Calculated properties

- ordered TaTe$_{0.25}$Se$_{1.75}$ in P3m1: PBE+D3(BJ) mean atomic volume 21.6 A^3/atom
- ordered AlP$_{0.5}$Sb$_{0.5}$ in R3m, at p = 1 GPa: MACE-MPA-0 (machine-learned potential) lowest optical-branch frequency at the BZ center (negative for an imaginary mode) 75.58 cm⁻¹
- Al$_{8}$As$_{7}$Bi in Pmm2: GGA-PBEsol E$_{form}$ -0.34 eV/atom
- CuSe in F-43m: PBEsol+D3(BJ) (remark: doubtful: it includes the strain energy of another functional's geometry) E$_{form}$ -0.01 eV/atom [experimental value: CuSe (P63/mmc): formation enthalpy -41 kJ/mol, or -0.21 eV/atom (298 K, thermochemical tables)]
- BiHf$_{6}$Sb in P-6m2: GGA-PBE density of electronic states g(E) within roughly 0.2 eV on either side of the Fermi level 1.222 states/eV per atom
- MgN$_{2}$Sn in P3m1, +1.6% equibiaxial strain in (11-20): GGA-PBE out-of-plane strain normal to (11-20) -1.036 %
- cubic NiO, -1% equibiaxial strain in (110): GGA-PBE density of electronic states g(E) within roughly 0.2 eV on either side of the Fermi level 0.573 states/eV per atom, mean magnitude of the group velocity on the Fermi surface 2.942 10⁵ m/s, degree of spin polarisation around E$_{F}$ 7.04 %, highest spin magnetic moment among all atomic sites 1.436 μ_B, strain energy per atom 1.334 meV per atom, average in-plane stress (tensile positive) -2.254 GPa [experimental value: unstrained NiO (Fm-3m): ordered moment 1.81 μB (single crystal, for Ni, form factor extrapolated to Q = 0, neutron diffraction)]
- Cd$_{5}$HgTe$_{6}$ in P-3m1: GGA-PBEsol E$_{form}$ -0.22 eV/atom